We ran r2SCAN on MgNi<sub>2</sub>Ge [Pnma] and found that its density is 6.42 g/cm^3, its ΔE vs. competing phases is 94 meV per atom, its atomization energy per atom is 3.98 eV atom⁻¹ and its D(E<sub>F</sub>) is 0.44 per eV per atom.
We ran r2SCAN on Sc2(CN2)3 [Pm] and found that its net magnetic moment μ is 0.00 μ_B/atom.
When Cd<sub>2</sub>Zn<sub>2</sub>PSe<sub>2</sub>I [Pc] (start: r²SCAN) is calculated with G0W0@r2SCAN, the minimum direct gap from r²SCAN-based G₀W₀ is 2.38 eV and the energy difference between the lowest direct and fundamental quasiparticle gaps (G₀W₀, r²SCAN starting point) is 0.00 eV.
We ran HSE06 on Mg3In28CrN32 [P3m1] and found that its calculated energy gap is 1.08 eV.
When a (010)-oriented surface of Cu<sub>2</sub>HgSiTe<sub>3</sub>Se [Cm] is calculated with r2SCAN+rVV10, the surface energy σ is 0.60 J/m^2.
We ran r2SCAN on Ag2Be3O4 [R-3m] and found that its modulus of rigidity is 53 GPa and its tensile modulus is 142 GPa.
When a (001)-oriented surface of Hf<sub>3</sub>Te<sub>2</sub> [P4/mnc] is calculated with r2SCAN+rVV10, the surface energy σ is 0.17 J/m^2.
When a (001)-oriented surface of MgZnSe<sub>2</sub> [P-4m2] is calculated with r2SCAN, the surface energy σ is 0.54 J/m^2.
When interstitial H in Ca5LaCu16Al7 [I4mm] is calculated with BEEF-vdW, the difference in total cell magnetic moment (with minus without one interstitial H atom) is 0.00 Bohr magnetons.
When Li<sub>6</sub>AlTa<sub>24</sub>Se<sub>49</sub> [Cm] is calculated with r2SCAN+rVV10, the net magnetic moment μ is 0.00 μ_B/atom.
We ran r2SCAN on a (010)-oriented surface of LiAlMo<sub>2</sub>N<sub>4</sub> [Pnnm] and found that its surface energy σ is 2.44 J/m^2.
We ran RPBE on a (110)-oriented surface of Dy<sub>2</sub>Ir<sub>3</sub>Ga<sub>9</sub> [Cmcm] and found that its surface energy σ is 1.03 J/m^2.
We ran r2SCAN on B2 ScPd and found that its E<sub>form</sub> is -0.91 eV atom⁻¹. Measurements on it find a formation enthalpy of -178.6 kJ/mol (powder, direct synthesis calorimetry).
We ran HSE06+MBD-FI on Pb<sub>5</sub>Sn<sub>5</sub>Se<sub>9</sub>S [Cm] (scheme: MBD-FI, parts: layers) and found that its HSE06+MBD-FI exfoliation energy is 29.0 meV/Å².
We ran r2SCAN on HfZrO<sub>4</sub> (HZO) [Pban] and found that its calculated energy gap is 4.85 eV.
We ran HSE06 on Na2SiP2 [Ibam] and found that its calculated energy gap is 1.60 eV.
We ran HSE06 on Cu<sub>5</sub>C<sub>3</sub>N [P3m1] and found that its calculated energy gap is 0.00 eV.
When CdZnSeS [R3m] is calculated with r2SCAN, the E<sub>form</sub> is -0.79 eV atom⁻¹.
When La<sub>3</sub>InO<sub>6</sub> [R3] is calculated with r2SCAN, the net magnetic moment μ is 0.00 μ_B/atom.
When Ni<sub>5</sub>Ga<sub>2</sub>Al [Cmmm] is calculated with r2SCAN, the E<sub>form</sub> is -0.42 eV atom⁻¹.
When IrPd<sub>2</sub>BiSbTe [Pnma] is calculated with PBEsol, the density is 11.48 g/cm^3, the ΔE vs. competing phases is 96 meV per atom and the D(E<sub>F</sub>) is 0.35 per eV per atom.
We ran SCAN on Sr<sub>6</sub>Ti<sub>2</sub>V<sub>3</sub>O<sub>16</sub> [I4/mmm] and found that its density is 5.31 g/cm^3 and its D(E<sub>F</sub>) is 0.13 per eV per atom.
We ran r2SCAN on TaCo [Cmcm] and found that its modulus of rigidity is 90 GPa and its tensile modulus is 237 GPa.
When a (10-1)-oriented surface of TiSi<sub>17</sub>N<sub>24</sub> [Pm] is calculated with r2SCAN, the surface energy σ is 2.26 J/m^2.